B2MnO6V in R-3; vdW-DF-C09; electronic density of states near the Fermi level (within about 0.2 eV): 0.434 states/eV per atom; near-E_F spin polarization: 100 %; maximum spin magnetic moment on a single atom: 4.065 μ_B
zinc-blende magnesium sulphide; PBEsol; formation energy per atom: -1.4 eV/atom; vs experiment: MgS (Fm-3m): formation enthalpy = -1.793 eV/atom (298.15 K)
aluminium tantalate (AlTaO4) in Pbcn, -1% (010) biaxial strain; PBEsol; lattice parameter a: 4.430 Å; b-axis length: 11.39 Å; lattice constant c: 4.719 Å; mass per unit volume: 7.584 g/cm³; mean nearest-neighbor separation: 1.881 Å; smallest first-neighbour distance of tantalum: 1.915 Å; vs experiment: AlTaO4 (Pbcn): a = 4.473, b = 11.308, c = 4.775 Å (diffraction, on the paper's own axes); unstrained AlTaO4 (alumotantite, Pbcn): density = 7.47 g/cm³
CuAu-I ordered InGaAs2 in P-4m2; r²SCAN; formation energy per atom: -0.4 eV/atom
Ir2MgO4 in Fd-3m, +3% (001) biaxial strain; PBE; volume: 12 Å3/atom
HgZnSSe in Pmm2; LDA; lowest ω_opt(Γ) (< 0 if imaginary): 34.93 cm^-1
cubic perovskite potassium lead tribromide; HSE06@PBE; computed smallest direct gap: 2.234 eV
CNbTa in P3m1; WC; electronic density of states near the Fermi level (within about 0.2 eV): 0.301 states/eV per atom; Fermi-surface average of v_F: 3.444 10⁵ m/s